LiAlF4, (110) surface slab, approximately 9 Å thick, with H on the outermost F sites
functional: r2SCAN
CBM depth below vacuum: 1.61 eV

ordered GaTe0.5Se0.5 (Cm, monoclinic), neutral missing Te atom (site 2 of 3), 36 atoms per supercell, pure elements as reference
functional: SevenNet-0 (machine-learned potential)
remark: doubtful: it includes the strain energy of another functional's geometry
ΔEf: 1.42 eV

Ta3NbN4O4 (P1)
functional: r2SCAN
remark: doubtful
me*: 1.80 m₀

Y2Sc2InN5 (C2/m, monoclinic)
functional: LDA
me*: 0.34 m₀

Zn3GaAlN4 (Cc, monoclinic)
functional: PBE+D3(BJ)
cell volume per atom: 14.2 Å³ per atom

Zr2AlN3 (0 0 1) (I4/mmm, tetragonal), 20.0 Å slab
functional: r2SCAN
density of states N(E) averaged over approximately EF ± 0.2 eV: 0.276 states/eV per atom

SnSb2Te4 (R-3m, rhombohedral)
functional: rVV10
heat of formation: -0.18 eV per atom
experiment: formation enthalpy = -143.6 kJ/mol, or -0.2126 eV/atom (powder, 298 K, EMF of concentration cells)

CdZn3S4, (11-20) film, about 8 Å thick (on the ordered crystal's own axes), with Te for the outermost S
functional: HSE06@PBE
calculated bandgap energy: 3.20 eV